Simulation summary

ordered Fe<sub>5</sub>Si<sub>0.5</sub>Ge<sub>0.5</sub> in No. 12 | DFT (PBEsol) | ΔH<sub>f</sub> -0.2 eV atom⁻¹
Sc<sub>2</sub>GeSnO<sub>6</sub> in No. 146 | DFT (r2SCAN) | total (electronic + ionic) dielectric constant 43
CuAlTe2 in I-42d, -2.4% biaxial strain in the (001) plane | DFT (PBEsol) | strain energy E<sub>s</sub> 7.208 meV/atom | mean in-plane normal stress in the tension-positive convention -1.836 GPa
HfTi<sub>2</sub>Ru<sub>3</sub>Fe<sub>3</sub>Ge<sub>3</sub> in No. 44 | SevenNet-0 (machine-learned potential) | mean atomic volume 14 Å^3/atom
orthorhombic BeSiN<sub>2</sub> in No. 33, at 2.5 GPa | r²SCAN+D3(BJ)-ATM | mean high-frequency relative permittivity 4.264 | zero-frequency electronic refractive index (directional average) 2.065
zinc-blende AlP in F-43m, +3.6% uniaxial strain along [111] | PET-OMat-S+D3(BJ) (machine-learned potential) | mean atomic volume 21 Å^3/atom
NaHClBr in No. 8 | DFT (LDA) | computed smallest valence-to-conduction band gap at the same k-point 4.261 eV
TaMo<sub>2</sub>Mn in No. 71 | HISS (remark: without LO-TO splitting) | highest optical phonon frequency at Γ 308 cm⁻¹
Li<sub>2</sub>SnGeTe<sub>4</sub> in No. 42 | optB88-vdW | ΔH<sub>f</sub> -0.5 eV atom⁻¹
In<sub>3</sub>Ga<sub>3</sub>SbAs<sub>5</sub> in No. 25 | DFT (PBEsol) | lowest ω<sub>opt</sub>(Γ) (< 0 if imaginary) 42.22 cm⁻¹
beta-ZnMoO<sub>4</sub> | DFT (LDA) (remark: without LO-TO splitting) | highest optical phonon frequency at Γ 883 cm⁻¹ [experimental value: highest zone-centre phonon = 878 cm⁻¹ (powder, FT-Raman)]
VPbO<sub>2</sub> in No. 166 | r²SCAN+rVV10 | ΔH<sub>f</sub> -1.9 eV atom⁻¹